Formula, Symmetry, Case, Functional, Calculated minimum direct energy gap [eV], measured
ordered In0.5Ga0.5N(11-20) surface, P3m1, 10.1 Å thin film, PBE+D4, 0.765, "In0.5Ga0.5N (alloy, wurtzite, P63mc): band gap 1.75 eV (film, 295 K, optical absorption)"